Q: What does HSE06 give for wurtzite ZnPo?
A: The average volume per atom is 32.0 Å3/atom.
Experimentally, ZnPo (F-43m) has a volume of 31.39 Å³/atom (diffraction).

Task: estimate the revTPSS result for tetragonal Sr₂ZrTiO₆ (P4/mmm).
Answer: harmonic average of the effective mass of holes over crystal directions 1.259 m_0

Task: estimate the HSE06 result for Mg2HgZn2Te5 (I-4m2).
Answer: heat of formation -0.70 eV/atom

Task: estimate the r²SCAN result for monoclinic InAl₂As₃ (Cc).
Answer: average electron effective mass 0.10 m_0

Q: What does GGA-PBEsol give for tetragonal HfTiRh₆ (P4/mmm) (+2.4% biaxial strain in the (001) plane)?
A: The N(E) within ~0.2 eV of EF is 0.969 states/eV per atom, the strain energy Es is 18.02 meV per atom and the average in-plane normal stress (+ tensile, − compressive) is 7.909 GPa.

Q: What does GGA-PBEsol give for monoclinic Fe₃Pt₂Ni (C2/m)?
A: The heat of formation is -0.09 eV/atom.

Task: estimate the HSE06 result for LiSc2BiO6 (R3) (-0.75% biaxial strain in the (0001) plane).
Answer: perpendicular strain ε⊥ along the (0001) normal 0.574 %

Q: What does GGA-PBEsol give for Rb2LiPF6 (Fm-3m) (remark: without LO-TO splitting)?
A: The ω_max(Γ) is 459 cm^-1.